First-principles data

r²SCAN gives the (211) surface of B27 YCu a surface energy σ of 1.27 J/m². HSE predicts that Ba$_3$SbBO$_3$ in No. 194 has a calculated minimum vertical gap between the valence and conduction bands of 2.43 eV. the study of adsorption in HSE06 (starting from r2SCAN+rVV10's structures) gives the (110) surface of MgHgTe$_2$ in No. 122 (slab: large) an E$_{ads}$ of CO (HSE06) of -0.35 eV. r²SCAN predicts that interstitial N in TaW3 in Immm has a binding energy E$_b$ of one inserted N atom of 0.21 eV, a volume occupied by a single inserted N atom of 8.4 Å3 and a net cell magnetic moment change ΔM for one added N atom of 0.00 Bohr magnetons. vdW-DF-cx gives HfGeTe4 in Cmc21 a calculated bandgap of 0.17 eV. Measurements on it find an optical gap of 0.6 eV (assuming an indirect gap, at room temperature, from a Tauc plot of absorption). r2SCAN+rVV10 gives dihafnium selenide (Hf$_2$Se) in No. 129 a density of 11.76 g/cm^3, an energy above the convex hull of competing phases of 76 meV atom⁻¹, a cohesive energy (E$_{coh}$) of 6.24 eV atom⁻¹ and a total DOS at the Fermi energy of 0.35 per eV per atom. r²SCAN predicts that the (101) surface of Ag$_{16}$Ta$_{15}$TcO$_{48}$ in No. 1 (remark: may be polar) has a surface energy σ of 1.28 J/m². r²SCAN gives the (11$\bar{2}$4) surface of BaAuGa in No. 194 a surface energy σ of 0.61 J/m².